First-principles data

Q: What does r2SCANh give for Cs4NaLu3Ta2O12 in P21212?
A: The calculated least direct gap is 4.62 eV, the density is 6.92 g/cm³ and the energy above competing phases is 57 meV/atom.

Task: estimate the HSE06 result for chalcopyrite BeSnP₂.
Answer: calculated least direct gap 1.76 eV

Q: What does r2SCAN+D4 give for the mercury vanadium oxide HgV₂O₆ in C2/m?
A: The calculated least direct gap is 2.42 eV.

When Ba5Ta4O15 (P-3m1) is measured, the optical gap is 4.06 eV (undoped).
Task: estimate the r2SCANh result for the barium tantalum oxide Ba₅Ta₄O₁₅ in P3̄m1.
Answer: calculated least direct gap 4.47 eV, calculated band gap with spin-orbit coupling 4.35 eV, density 7.98 g/cm³ and energy above competing phases -41 meV/atom

Task: estimate the HSE06 result for cubic NiS₂.
Answer: calculated least direct gap 2.49 eV

Q: What does HSE06 give for the erbium chloride ErCl₃ in C2/m (remark: 4f levels left out)?
A: The calculated least direct gap is 6.16 eV.

Task: estimate the r²SCAN result for the cesium sodium vanadium oxide CsNaV₂O₆ in C2/c.
Answer: calculated least direct gap 3.58 eV

Task: estimate the HSE06 result for Cu₂Al₂TeSe₃ in C2.
Answer: calculated least direct gap 2.12 eV, calculated band gap with spin-orbit coupling 2.03 eV, density 4.86 g/cm³ and energy above competing phases 15 meV/atom

Q: What does r2SCANh give for CuAlAs2 in P-421m?
A: The calculated least direct gap is 1.53 eV, the calculated band gap with spin-orbit coupling is 1.00 eV, the density is 4.94 g/cm³ and the energy above competing phases is 120 meV/atom.

Task: estimate the HSE06+D3 result for YBiTiO5 in Pnma.
Answer: calculated least direct gap 3.90 eV, calculated band gap with spin-orbit coupling 3.24 eV, density 6.47 g/cm³ and energy above competing phases 46 meV/atom

Task: estimate the HSE06 result for the rubidium lutetium fluoride RbLuF₄ in P2₁/m.
Answer: calculated least direct gap 8.73 eV

In experiments on BaWO4 (I41/a), the density is 6.35 g/cm³ (tetragonal).
Task: estimate the r2SCANh result for scheelite-type BaWO₄.
Answer: calculated least direct gap 6.22 eV, density 6.36 g/cm³ and energy above competing phases -92 meV/atom

Task: estimate the HSE06 result for CsGe8H in P21/m.
Answer: calculated least direct gap 0.69 eV

Q: What does HSE06 give for HfSi₂As₂S₂ in P3̄m1?
A: The calculated least direct gap is 1.53 eV.

Q: What does HSE06 give for BiSn₄PTe₄ in Pnma?
A: The calculated least direct gap is 0.33 eV.

Q: What does r2SCAN+U give for Ag₄Ni₂(TeO₆)(TeO₃) in Cm?
A: The calculated least direct gap is 1.89 eV.

Q: What does r2SCAN+U give for the potassium zinc vanadium oxide K₂ZnV₂O₇ in P4₂/mnm?
A: The calculated least direct gap is 3.64 eV.

Q: What does r2SCAN+rVV10 give for the silver copper iodide Ag₄CuI₅ in P4/n?
A: The calculated least direct gap is 1.54 eV.

Task: estimate the HSE06 result for the indium aluminum oxide In₃AlO₆ in R3̄.
Answer: calculated least direct gap 3.53 eV, calculated band gap with spin-orbit coupling 3.38 eV, density 6.60 g/cm³ and energy above competing phases 26 meV/atom

Task: estimate the HSE06 result for the lutetium zirconium oxide Lu₄Zr₃O₁₂ in P1̄.
Answer: calculated least direct gap 5.96 eV and calculated band gap with spin-orbit coupling 5.82 eV

Q: What does r²SCAN give for the barium gallium oxide BaGa₂O₄ in P2₁?
A: The calculated least direct gap is 3.81 eV.

Q: What does HSE06 give for LaY₃C₂S₂ in R3̄m?
A: The calculated least direct gap is 0.15 eV, the density is 5.09 g/cm³ and the energy above competing phases is 72 meV/atom.

In experiments on As2Te3 (alpha, monoclinic, C2/m), the band gap is 0.46 eV. In experiments on As2Te3 (monoclinic, C2/m), the band gap is 1.0 eV (0 K) and the density is 6 g/cm³ (single crystal, 293 K).
Task: estimate the HSE06+D3 result for β-As₂Te₃.
Answer: calculated least direct gap 0.77 eV, calculated band gap with spin-orbit coupling 0.37 eV, density 6.22 g/cm³ and energy above competing phases 59 meV/atom

Task: estimate the r²SCAN result for NdDyBiO₄Br in P4mm (remark: 4f levels left out).
Answer: calculated least direct gap 2.57 eV